When a (010)-oriented monoclinic ferrous niobate surface (C2/m) (5.6 Å slab) is calculated with HSEsol, the highest spin moment of any atom is 3.578 μB.

We ran DFT-LDA on orthorhombic RuCo₄Ni₃ (Pmmm) and found that its density of states within about 0.4 eV of the Fermi energy is 1.554 states/eV per atom, its spin polarisation in the vicinity of the Fermi level is -23.11 % and its highest spin moment of any atom is 1.547 μB.

When the point defect Nb_Zr in tetragonal ZrNi₄P₂ (P4₂/mnm) (1 in every 4 substituted) is calculated with DFT (PBEsol) (remark: doubtful: the average over energy may be far from the value at the Fermi level itself, and can even change the other way), the density of states within about 0.4 eV of the Fermi energy is 0.699 states/eV per atom.

Experimentally, Fe3Sn (P63/mmc) has a saturation moment per atom of 1.7 μB (single crystal, 2 K, SQUID magnetometry). When Fe3Sn (P63/mmc) is calculated with OFR2, the net magnetic moment μ is 1.72 μ_B/atom.

When orthorhombic Hf₄V₄Si₃Ge (Amm2) is calculated with SOGGA (remark: doubtful: it includes the strain energy of another functional's geometry), the ΔEf is -0.78 eV/atom.

We ran HSE06 hybrid DFT on the point defect Hg_Cd (site 5 of 5) in monoclinic Cd₈Se₃Te₅ (Cm) (1 in every 16 substituted) and found that its length of lattice vector a is 9.059 angstrom, its unit-cell edge length b is 18.12 angstrom, its lattice parameter c is 7.839 angstrom, its average bond length at the dopant site (4 nearest neighbors) is 2.795 angstrom and its ΔV/V (per-atom volumes) is 0.026 %.

When the point defect In_Ga (site 1 of 4) in rhombohedral Ga₄AlP₃As₂ (R3m) (1 in every 16 substituted) is calculated with r2SCAN+D4, the substitutional energy is 0.55 eV.

We ran HSE06 hybrid DFT on a (010)-oriented monoclinic IrPdSi₂ surface (P2₁/m) (7.0 Å slab) and found that its density of states within about 0.2 eV of the Fermi energy is 0.343 states/eV per atom.